Simulation summary

Within WC, Ge2SSe (Cc, no. 9) (remark: doubtful: it includes the strain energy of another functional's geometry) is found to have a ΔE vs. Pmn21 order of -0.465 meV/atom.

Within PBE+D3(BJ), SnPtS2Se2 (P2/m) (remark: doubtful: the gap is so narrow that the bands may be inverted) is found to have a CBM effective mass of 0.61 m0.

Within PBEsol, AuCNS (P6_3mc, no. 186) is found to have a computed min. direct gap of 0.983 eV.

Within PBE+D3(BJ), ZnSiPAs (I2_12_12_1, no. 24) (remark: doubtful: it includes the strain energy of another functional's geometry) is found to have a heat of formation of -0.22 eV atom⁻¹.

Within LDA, a 2D form of AuCl (gold chloride) is found to have a CBM effective mass of 2.75 m0.

As measured, Pt3Fe (Pm-3m) has a formation enthalpy of -82.6 kJ/mol (give or take 0.024). Within r2SCAN, L12 Pt3Fe (Pm-3m, no. 221) is found to have a heat of formation of -0.29 eV atom⁻¹.

Within PBEsol, alpha-NaAlO2 (uniaxial [1-100] strain of -1%) is found to have an E(ε) − E(0) of 0.906 meV/atom and a uniaxial stress (+ tensile, − compressive) of -3.090 GPa.

Within PBEsol, Sr2TiHfO6 (strontium titanium hafnium oxide) (I4/m, no. 87) is found to have a volume per atom of 12.6 Å³ per atom.